DFT results

According to r2SCAN+rVV10//rev-vdW-DF2, the (110) nickel monoaluminide surface [No. 221] (remark: not checked against measurements) has a work function Φ of 4.88 eV. Experiment gives the (110) surface of NiAl (Pm-3m) a work function of 4.8 eV (single crystal, (110) face).